DFT results

Within DFT (r2SCAN), rock salt RbBr (No. 225) is found to have an atomic volume of 41.5 A^3/atom. When it is measured, the volume is 40.65 Å³/atom (diffraction). Ti2CSn MAX phase (P63/mmc) was studied in DFT-PBE, where its atomic volume equals 15.1 A^3/atom. Within EAM (force field), Pd (Fm-3m) is found to have an atomic volume of 14.7 A^3/atom. Measurements on it find a volume of 14.75 Å³/atom (diffraction). Within DFT-PBEsol, CsS2 (No. 139) is found to have an atomic volume of 33.0 A^3/atom. zinc blende ZnSe (No. 216) (at 1.5 GPa) was studied in PET-OMat-S (machine-learned potential), where its atomic volume equals 23.0 A^3/atom. Experiment gives ZnSe (F-43m) at ambient pressure a volume of 22.76 Å³/atom (diffraction). ε-Ti2N (+2.4% uniaxial strain along [110]) was studied in DFT (LDA), where its atomic volume equals 11.9 A^3/atom. Experimentally, unstrained Ti2N (P42/mnm) has a volume of 12.37 Å³/atom (diffraction). 2H-ScCuO2 was studied in PET-OMAD-S (machine-learned potential), where its atomic volume equals 12.5 A^3/atom. In experiments on it, the volume is 12.79 Å³/atom (300 K, diffraction). antifluorite Li2Se (Fm-3m) (-1% uniaxial strain along [111]) was studied in PET-MAD-S 1.6 (machine-learned potential), where its atomic volume equals 17.7 A^3/atom. In the lab, unstrained Li2Se (Fm-3m) shows a volume of 18.05 Å³/atom (diffraction). Within DFT-PBE, zinc blende CdS (No. 216) (-1.2% biaxial strain in the (001) plane) is found to have an atomic volume of 25.9 A^3/atom. As measured, unstrained CdS (F-43m) has a volume of 24.81 Å³/atom (diffraction). Zr2CN (No. 160) was studied in BLYP, where its atomic volume equals 16.4 A^3/atom. Within DFT (r2SCAN), beta-cristobalite SiO2 (I-42d) (at 8 GPa) is found to have an atomic volume of 11.7 A^3/atom. As measured, SiO2 (P3221) at ambient pressure has a volume of 13.03 Å³/atom (diffraction). α-ZrSi (No. 62) was studied in DFT (LDA), where its atomic volume equals 16.9 A^3/atom. Experiment gives it a volume of 17.41 Å³/atom (diffraction). MoWTa (No. 156) was studied in DFT-PBEsol, where its atomic volume equals 16.1 A^3/atom. NaSbF6 (Fm-3m) (at 1.5 GPa) was studied in DFT-PBEsol, where its atomic volume equals 17.7 A^3/atom. In the lab, NaSbF6 (Fm-3m) at ambient pressure shows a volume of 17.13 Å³/atom (diffraction). Within PET-OMat-S (machine-learned potential), ZnLa (No. 221) (-1% biaxial strain in the (110) plane) is found to have an atomic volume of 26.2 A^3/atom. Experiment gives unstrained ZnLa (Pm-3m) a volume of 26.37 Å³/atom (diffraction). Within DFT (r2SCAN), ordered Ga0.25Sc0.25In0.5N (No. 166) is found to have an atomic volume of 11.6 A^3/atom. Within DFT-PBE, AuYGe (No. 186) is found to have an atomic volume of 21.2 A^3/atom. When it is measured, the volume is 20.52 Å³/atom (diffraction). tetragonal PtS was studied in SCAN, where its atomic volume equals 18.2 A^3/atom. Experiment gives PtS (P42/mmc) a volume of 18.36 Å³/atom (diffraction). HfTa2C3 (P-3m1) was studied in AM05, where its atomic volume equals 11.3 A^3/atom. 3C-SiC (No. 216) (at 20 GPa) was studied in GFN1-xTB (tight binding), where its atomic volume equals 10.4 A^3/atom. As measured, SiC (F-43m) at ambient pressure has a volume of 10.35 Å³/atom (diffraction). Nb (Im-3m) (at 20 GPa) was studied in DFT-PBEsol, where its atomic volume equals 15.9 A^3/atom. Measurements on Nb (Im-3m) at ambient pressure find a volume of 17.98 Å³/atom (diffraction). Within DFT (r2SCAN), rock-salt TiC (Fm-3m) is found to have an atomic volume of 10.1 A^3/atom. In the lab, it shows a volume of 10.13 Å³/atom (diffraction). Within DFT-PBEsol, KLiTe (P4/nmm) is found to have an atomic volume of 29.1 A^3/atom. Experiment gives KLiTe (P4/nmm) a volume of 30.12 Å³/atom (diffraction). antifluorite Rb2S was studied in r2SCAN+D4, where its atomic volume equals 38.8 A^3/atom. When it is measured, the volume is 37.31 Å³/atom (diffraction).